Simulation summary

compound  space group  case  experiment  method  remark  result
Y₂Sc₂AlN₅  R3m, #160  -  -  DFT-PBEsol  -  a-axis lattice constant 3.231 Å; unit-cell edge length c 39.28 Å
WSSe  P6̄m2, #187  Bi atom occupying a Se lattice site, 1 in 8  -  PBE+D3(BJ)  -  a-axis lattice constant 3.214 Å; unit-cell edge length c 12.76 Å; average nearest-neighbor distance at the 3-coordinate dopant site 2.870 Å; per-atom volume change ΔV/V_0 2.391 %
Si₅C₄Ge  Cm, #8  Ga atom occupying a Si lattice site (next to 3 C), 1 in 15  -  DFT-PBE  -  a-axis lattice constant 5.632 Å; b 16.57 Å; unit-cell edge length c 3.159 Å; average nearest-neighbor distance at the 3-coordinate dopant site 2.025 Å; per-atom volume change ΔV/V_0 1.199 %
Ta₄CN  P3̄m1, #164  S atom occupying a C lattice site, 1 in 4  -  DFT-PBEsol  -  a-axis lattice constant 3.135 Å; unit-cell edge length c 9.713 Å; average nearest-neighbor distance at the 6-coordinate dopant site 2.306 Å; per-atom volume change ΔV/V_0 2.727 %
SnGeSe₂  -  2D form  -  DFT-PBE  -  a-axis lattice constant 4.104 Å; b 4.436 Å; average nearest-neighbor distance 2.625 Å; separation of the outermost nuclei along the surface normal 2.692 Å; average nearest-neighbor distance around Ge (CN = 3) 2.639 Å
ZrTiSi₄  Amm2, #38  Ni atom occupying a Si lattice site (site 4 of 4), 1 in 20  -  DFT-r2SCAN  -  a-axis lattice constant 3.618 Å; b 3.600 Å; unit-cell edge length c 14.13 Å; average nearest-neighbor distance at the 10-coordinate dopant site 2.636 Å; per-atom volume change ΔV/V_0 -0.942 %
zircon-type ErVO₄  -  -  a = 7.1, c = 6.28 Å (powder XRD)  DFT-PBE  -  a-axis lattice constant 7.172 Å; unit-cell edge length c 6.288 Å; density ρ 5.795 g/cc; average nearest-neighbor distance 1.818 Å; average nearest-neighbor distance around Er (CN = 8) 2.374 Å
B2 AlIr  -  -  a = 2.985 Å (B2)  DFT-PBE  -  a-axis lattice constant 3.016 Å
GeSi₂C₂Sn  P3m1, #156  -  -  DFT-r2SCAN  -  a-axis lattice constant 3.500 Å; unit-cell edge length c 17.61 Å
HfO₂  Pbca, #61  F atom occupying an O lattice site (4-fold site), 1 in 32  -  DFT-r2SCAN  -  a-axis lattice constant 5.160 Å; b 5.318 Å; unit-cell edge length c 10.15 Å; average nearest-neighbor distance at the 4-coordinate dopant site 2.310 Å; per-atom volume change ΔV/V_0 0.536 %
SiGe₂C  P4̄m2, #115  Ga atom occupying a Si lattice site, 1 in 8  -  DFT-PBEsol  -  a-axis lattice constant 3.546 Å; unit-cell edge length c 5.233 Å; average nearest-neighbor distance at the 4-coordinate dopant site 2.369 Å; per-atom volume change ΔV/V_0 0.191 %
Rb₂SBr₃I₃  R3m, #160  Sr atom occupying a Rb lattice site (site 1 of 2), 12.5% Sr  -  DFT-PBEsol  -  a-axis lattice constant 7.587 Å; unit-cell edge length c 18.33 Å; average nearest-neighbor distance at the 12-coordinate dopant site 3.641 Å; per-atom volume change ΔV/V_0 -1.686 %
MgV₂O₆  C2/m, #12  N atom occupying an O lattice site (3-fold site), 5.56% N  -  DFT-PBEsol  -  a-axis lattice constant 10.00 Å; b 3.459 Å; unit-cell edge length c 7.044 Å; mean separation between the doped site and its nearest neighbour (NN) 1.732 Å; per-atom volume change ΔV/V_0 2.147 %
shandite Ni₃Pb₂S₂  -  -  a = 5.576, c = 13.658 Å (shandite (β), 298 K)  DFT-PBEsol  -  a-axis lattice constant 5.559 Å; unit-cell edge length c 13.52 Å
Sn  P63/mmc  -  Sn (white tin, I41/amd): density = 7.29 g/cm³ (288 K)  DFT-PBE  -  a-axis lattice constant 4.699 Å; unit-cell edge length c 15.36 Å; density ρ 5.367 g/cc; average nearest-neighbor distance 2.874 Å; minimum interatomic distance excluding H atoms 2.871 Å
MgCdSe2  P3m1  Sb substituting for Cd, 1 in 9  -  DFT-PBE  -  a-axis lattice constant 4.339 Å; unit-cell edge length c 7.079 Å; average nearest-neighbor distance at the 4-coordinate dopant site 2.899 Å; per-atom volume change ΔV/V_0 1.785 %
AuInSn₂  P4mm, #99  -  -  DFT-PBEsol  -  a-axis lattice constant 3.382 Å; unit-cell edge length c 8.141 Å
CdPd₇Si₄  Cm, #8  far pair  -  DFT-r2SCAN  doubtful: the cells may differ in a second way, such as a distortion that only some of them made, so their differences needn't come from the stated change  a-axis lattice constant 12.69 Å; b 7.087 Å; unit-cell edge length c 11.26 Å; closest separation of the Cd atom pair 2.853 Å
GeSc₂Te₄  I4̄m2, #119  Pb atom occupying a Sc lattice site (site 2 of 2), 25% Pb  -  DFT-PBE  -  a-axis lattice constant 6.041 Å; unit-cell edge length c 11.85 Å; average nearest-neighbor distance at the 6-coordinate dopant site 3.170 Å; per-atom volume change ΔV/V_0 4.966 %
layered LiNbO₂  -  F atom occupying an O lattice site, 1 in 16  -  DFT-r2SCAN  -  a-axis lattice constant 2.897 Å; unit-cell edge length c 10.57 Å; average nearest-neighbor distance at the 6-coordinate dopant site 2.216 Å; per-atom volume change ΔV/V_0 0.918 %
CoNiSi₄  P4/mmm, #123  Ge atom occupying a Si lattice site, under -1% of biaxial strain in the (001) plane, 1 in 16  -  DFT-PBEsol  -  a-axis lattice constant 3.733 Å; unit-cell edge length c 5.436 Å; average nearest-neighbor distance at the 4-coordinate dopant site 2.338 Å; per-atom volume change ΔV/V_0 0.690 %
TiSnS4  Imma  -  -  DFT-PBEsol  -  a-axis lattice constant 6.853 Å; b 7.305 Å; unit-cell edge length c 10.16 Å; density ρ 3.851 g/cc; average nearest-neighbor distance 2.454 Å; minimum nearest-neighbour distance 2.417 Å
MoPt₂Si₃  Pmc2₁, #26  -  a = 3.484, b = 9.151, c = 5.482 Å (293 K, diffraction, on the paper's own axes)  DFT-PBEsol  -  a-axis lattice constant 3.481 Å; b 9.152 Å; unit-cell edge length c 5.477 Å
AuBe  P2₁3, #198  Ga atom occupying an Au lattice site, 1 in 16  -  DFT-PBEsol  -  a-axis lattice constant 4.657 Å; average nearest-neighbor distance at the 7-coordinate dopant site 2.610 Å; per-atom volume change ΔV/V_0 -0.212 %
Mg₃Zn₂O₅  R3̄m, #166  -  -  DFT-PBEsol  -  a-axis lattice constant 2.997 Å; unit-cell edge length c 36.65 Å
GeSiC₂  R3m, #160  -  -  DFT-PBEsol  -  a-axis lattice constant 3.164 Å; unit-cell edge length c 15.51 Å; density ρ 4.621 g/cc; average nearest-neighbor distance 1.909 Å; average nearest-neighbor distance around Ge (CN = 4) 1.965 Å
CdSiN2  R3m  Cu substituting for Cd, 1 in 7  -  DFT-PBE  -  a-axis lattice constant 3.136 Å; unit-cell edge length c 17.44 Å; average nearest-neighbor distance at the 4-coordinate dopant site 2.116 Å; per-atom volume change ΔV/V_0 -1.366 %
RuO₂  I4₁/amd, #141  -  -  DFT-PBEsol  -  a-axis lattice constant 3.809 Å; unit-cell edge length c 9.792 Å
MgCu₂TiO₄  C2/m, #12  -  -  DFT-PBE  -  a-axis lattice constant 11.61 Å; b 3.059 Å; unit-cell edge length c 5.329 Å; density ρ 4.682 g/cc; average nearest-neighbor distance 1.887 Å; angle between the a and c axes of the conventional cell 99.22 °
Mg2Zn2SiGeS8  C2/m  Ga substituting for Ge, 1 in 4  -  DFT-r2SCAN  -  a-axis lattice constant 12.59 Å; b 7.188 Å; unit-cell edge length c 7.223 Å; average nearest-neighbor distance at the 6-coordinate dopant site 2.486 Å; per-atom volume change ΔV/V_0 -0.103 %
Nb₄As₃P  Cm, #8  Sb atom occupying a P lattice site, 1 in 6  -  DFT-r2SCAN  -  a-axis lattice constant 12.22 Å; b 3.449 Å; unit-cell edge length c 6.885 Å; average nearest-neighbor distance at the 6-coordinate dopant site 2.704 Å; per-atom volume change ΔV/V_0 1.336 %
Sc₂InN₃  Immm, #71  -  -  DFT-PBEsol  -  a-axis lattice constant 3.220 Å; b 4.539 Å; unit-cell edge length c 9.579 Å; density ρ 5.853 g/cc; average nearest-neighbor distance 2.225 Å; minimum nearest-neighbour distance 2.203 Å